Simulation summary

PET-OMat-S (machine-learned potential) gives Ni4PtGeSi2 (Pmm2) (1 + 1 superlattice) an incompressibility of 163 GPa. PBE gives Ta₄MoWCo₂ (P4/mmm) (1/1 superlattice) an atomic volume of 15.8 Å³/atom. PBE gives TaNb3C2N2 (Pmm2) (2 + 2 superlattice) an average bond length from C to its 6 closest atoms of 2.231 Å. vdW-DF-cx gives PdBrCl (P3m1) (3/3 superlattice) a ΔEf of -0.48 eV per atom. PBEsol gives CsCl-type LiMg an atomic volume of 20.0 Å³/atom. LAK predicts that LaYRh₂As₂ (Imm2) (1/1 superlattice) has a DOS near EF (about ±0.4 eV) of 0.487 states/eV per atom. PW91 gives KTlTeCl₆ (R-3m) (2/2 superlattice) a calculated energy gap of 2.24 eV. MACE-MPA-0 (machine-learned potential) predicts that fcc Ag has an atomic volume of 18.0 Å³/atom. In the lab, it shows a volume of 17.06 Å³/atom (diffraction). PW91 predicts that a nanosheet of PtSe₂ (bilayer, one layer rotated by 180°, Se over deeper-lying Se) (remark: doubtful) has an ionisation energy of 4.97 eV. PBE gives ordered Zn₀.₅Cd₀.₅O (Cm) a unit cell dimension a of 12.59 Å, a b-axis lattice constant of 3.452 Å, a unit-cell edge length c of 6.066 Å, a crystal density of 5.977 g/cm^3, an average nearest-neighbor distance ⟨dNN⟩ of 2.057 Å and a conventional-cell β of 117.8 °. BLYP+D3 predicts that a sheet of InGaS2 (two layers, turned 180°, S over S) (remark: doubtful) has an ionisation energy of 6.06 eV. PBEsol predicts that TaO₂F (P4/mmm) has a unit cell dimension a of 3.863 Å, a unit-cell edge length c of 4.062 Å, a crystal density of 6.354 g/cm^3, an average nearest-neighbor distance ⟨dNN⟩ of 1.956 Å and an average bond length from Ta to its 6 closest atoms of 1.965 Å.